Calculated properties

DFT-PBEsol gives In4P2AsSb [I-4] a formation energy of -0.2 eV/atom. DFT-HSE06 gives Al4AsO3 [I4/mmm] a density of states within about 0.2 eV of the Fermi level of 0.252 states/eV per atom. mTASK gives Lu₂HfN₃ [P3̄m1, trigonal] (keeping the Y₂HfN₃ lattice) a density of states within about 0.2 eV of the Fermi level of 0.151 states/eV per atom. r²SCANh predicts that Cd₂HgS₃ [P6₃mc, hexagonal] has a calculated band gap of 1.4 eV. DFT-HSE06 gives Ga₄Al₂Sb₅As [C222, orthorhombic] a density of states within about 0.4 eV of the Fermi level of 0.311 states/eV per atom. DFT-r2SCAN gives Co₃Ag₂Ru₃ [P3m1, trigonal] (keeping the Co₃Ag₂Cu₃ lattice) a density of states within about 0.2 eV of the Fermi level of 0.835 states/eV per atom, a spin polarisation near the Fermi level of 0.25 % and a largest spin moment on one atom of 2.047 μB. PET-OMat-S (machine-learned potential) gives CaSnTe₂ [P4/mmm, tetragonal] a shear modulus (Hill average) of 21.22 GPa, a Young's modulus (Hill average) of 53.68 GPa, an elastic constant C11 of 66.08 GPa, an elastic constant C12 of 37.54 GPa, an elastic constant C13 of 9.82 GPa and an elastic constant C33 of 95.89 GPa. DFT (LDA) predicts that Fe₃PbGe₂ [P6̄m2, hexagonal] (remark: doubtful: it includes the strain energy of another functional's geometry) has a formation energy of 0.2 eV/atom. r²SCAN-L gives Ni6Zn2N [Fm-3m] a density of states within about 0.2 eV of the Fermi level of 0.671 states/eV per atom. rVV10 gives Sn₂TiTe₆ [R3̄, rhombohedral] (remark: doubtful: it relaxed to a cell whose proportions differ from the given one's by over 8%) a lowest optical phonon at the zone centre (negative if imaginary) of 41.63 cm⁻¹. DFT-HSE06 predicts that Ni₂Ga₂Si [C2/m, monoclinic] has a volume of 13 Å³/atom. PET-OMat-S (machine-learned potential) predicts that GaInS₂ [R3m, rhombohedral] has a formation energy of -0.4 eV/atom. r²SCAN+D3(BJ) predicts that Ca₂AlNO₂ [Cmc2₁, orthorhombic] has a static dielectric constant of 8. OFR2 gives Zr₄Te₃Se₅ [Cm, monoclinic] a density of states within about 0.4 eV of the Fermi level of 0.171 states/eV per atom. MS1 gives Nb₂C [Pnnm, orthorhombic] a volume of 14 Å³/atom. PBEsol+D3(BJ) predicts that Al₃P₂As [P3m1, trigonal] has a mean electron effective mass of 0.31 m_e. DFT-HSE06 gives BaPdSb₂ [Cmcm, orthorhombic] (remark: doubtful) a density of states within about 0.2 eV of the Fermi level of 0.286 states/eV per atom. DFT-HSE06 gives Na₂LiAu₃C₆ [R32, rhombohedral] a hole mass (harmonic mean over directions) of 0.855 m_e, a shear modulus (Hill average) of 19.12 GPa, a Young's modulus (Hill average) of 49.49 GPa, an elastic constant C11 of 24.52 GPa, an elastic constant C12 of 16.22 GPa and an elastic constant C13 of 1.41 GPa. DFT-HSE06 predicts that WSnO4 [Pnna] (+2.25% biaxial strain in the (100) plane) (remark: doubtful: two programs disagree under PBEsol) has a calculated band gap of 2.5 eV. As measured, unstrained WSnO4 (α, orthorhombic, Pnna) has a band gap of 1.7 eV. HSE12s predicts that chalcopyrite CuGaS2 [I-42d] has a volume of 19 Å³/atom. When CuGaS2 (I-42d) is measured, the volume is 18.75 Å³/atom (diffraction). RPA@r²SCAN predicts that AgCuGa [P-6m2] has a formation energy of 0.0 eV/atom. PET-OMat-S (machine-learned potential) gives KSbTe2 [R3m] a bulk modulus of 25 GPa. DFT-PBEsol predicts that Li₂Sr₂PAs [P6̄m2, hexagonal] has a calculated smallest direct gap of 1.337 eV. PET-OMat-S (machine-learned potential) predicts that KTlI₂ [R3m, rhombohedral] (uniaxial strain ε = +1.5% along [112̄0]) has an energy relative to the unstrained cell of 0.347 meV/atom and a uniaxial stress, positive in tension of 0.158 GPa.